* VMoCl6 (R-3): DFT-PBEsol volume 21.0 Å³ per atom
* NaAu3ZrTe4 (P-42m), -3.6% biaxial strain in the (100) plane: mTASK (remark: doubtful) mean electron mass 1.06 electron masses
* NpBi2 (Cmce): MACE-MPA-0 (machine-learned potential) volume 30.3 Å³ per atom
* Lu2TiNbO7 (Cmcm): EV93 net moment 0.09 μB per atom
* C3H3IN2O3 (P21/m): HSE06+D3(BJ) volume 13.2 Å³ per atom
* Ag2CdSnS4 (Ama2): PBE0 calculated smallest direct gap 1.774 eV
* Pt2Pb3 (P-3m1), on the lattice of Pt2In3: HSE12s calculated band gap 0.00 eV
* Pd6PbSb (P4/mmm): N12 volume 16.4 Å³ per atom
* BeO (P4_2/mnm), +3% biaxial strain in the (100) plane, other dimensions held: HSE06+BSE binding energy of the lowest direct exciton 0.662 eV, energy of the lowest bright exciton 7.946 eV, onset of strong absorption (10 per μm) 7.782 eV, reflectance at 589 nm 7.636 %, refractive index at 589 nm 1.764, refractive index at 193 nm 2.005 [observed: unstrained BeO (bromellite (wurtzite type), P63mc): refractive index 1.719 (at 589 nm); unstrained BeO (wurtzite, P63mc): exciton binding energy 175 meV]
* HfZrGe2O8 (Cm): SevenNet-0 (machine-learned potential) lowest optical phonon at the zone centre (negative if imaginary) 79.48 cm⁻¹
* Cu2SiSe3 (Cc): DFT-HSE06 calculated band gap 1.42 eV
* Sb4Te2S (R-3m): DFT (LDA) (remark: without LO-TO splitting) top optical phonon 204 cm⁻¹
* Ta5Au3 (P4/mmm), on the lattice of Zr5Au3: DFT-HSE06 calculated band gap 0.00 eV
* Pd2GeSi (P2_1): vdW-DF3-opt1 (remark: doubtful: it relaxed to a cell whose proportions differ from the given one's by over 8%) density of states within about 0.2 eV of the Fermi level 0.308 states/eV per atom
* BeCuGaSe3 (Cc), +1% biaxial strain in the (001) plane, other dimensions held: DFT-PBEsol mean electron mass 0.11 electron masses
* NbIr2 (P6/mmm): DFT-r2SCAN energy of formation -0.33 eV per atom
* LuOBr (Pmmn): rev-vdW-DF2 hole mass (harmonic mean over directions) 1.651 m_e
* monoclinic Y2O3 (C2/m), at 20 GPa: MS1 calculated smallest direct gap 5.016 eV [observed: Y2O3 (Ia-3) at ambient pressure: band gap 5.6 eV (approximate value)]
* TiSn2 (Fddd): SCAN+rVV10 density of states within about 0.4 eV of the Fermi level 0.667 states/eV per atom
* SrB6 (Pm-3m): revPBE0 calculated smallest direct gap 1.207 eV [observed: band gap 1.15 eV (cubic hexaboride, single crystal, ARPES)]
* C6F8O4 (P-1), at 4.5 GPa: r2SCAN+D3(BJ) (remark: without LO-TO splitting) top optical phonon 1829 cm⁻¹
* MnFe3Si4 (R3), +1.6% biaxial strain in the (0001) plane, other dimensions held: DFT-PBEsol (remark: doubtful: the smearing may have much effect on the result) largest spin moment on one atom 0.585 μB
* Ti4Mn2Rh4Au2Al3Ga (Fmm2), +3% uniaxial strain along [010]: DFT-PBEsol density of states within about 0.4 eV of the Fermi level 0.457 states/eV per atom, energy relative to the unstrained cell 7.295 meV/atom, uniaxial stress, positive in tension 5.602 GPa
* Mo2Cr2C3 (C2/m): DFT-r2SCAN density of states within about 0.2 eV of the Fermi level 0.651 states/eV per atom
* Co6PtPd (P4/mmm), +3.6% uniaxial strain along [110], other dimensions held: DFT-PBEsol density of states within about 0.2 eV of the Fermi level 1.188 states/eV per atom, spin polarisation near the Fermi level -73.69 %, largest spin moment on one atom 1.804 μB, uniaxial stress, positive in tension 12.45 GPa
* Mo8Cr (I4/mmm), +2% biaxial strain in the (001) plane, other dimensions held: HSE12s density of states within about 0.2 eV of the Fermi level 0.464 states/eV per atom
* Cd2Hg5S7 (R3m): Stillinger-Weber (force field) elastic constant C44 25.62 GPa, Poisson's ratio (Hill average) 0.312, longitudinal speed of sound in a polycrystal 3.898 km/s, transverse speed of sound in a polycrystal 2.039 km/s, elastic Debye temperature 232.1 K
* AlBSb2 (R3m): DFT-r2SCAN elastic Debye temperature 344.9 K
* C9H6FNO3Se (P-1), on the lattice of C9H6FNO3S: rVV10 (remark: doubtful: two programs disagree under rVV10) calculated smallest direct gap 2.243 eV
* Y4Co3Zn (Pmm2), -0.5% biaxial strain in the (010) plane: DFT-PBEsol lattice constant a 3.944 Å, lattice constant b 3.994 Å, lattice constant c 10.21 Å, density 6.175 g/cm³, mean distance to the nearest neighbour 2.594 Å, shortest distance from Y to its first shell of neighbours 2.755 Å
* Fe2CoMn3 (P2/m), -1% biaxial strain in the (010) plane: DFT-PBEsol longest distance from Co to its first shell of neighbours 2.436 Å, strain normal to the (010) plane 0.510 %
* Ti4Ru5Al (P4/mmm): DFT-r2SCAN lattice constant a 3.059 Å, lattice constant c 15.21 Å, density 8.442 g/cm³, mean distance to the nearest neighbour 2.623 Å, shortest distance from Ru to its first shell of neighbours 2.600 Å, longest distance from Ru to its first shell of neighbours 2.695 Å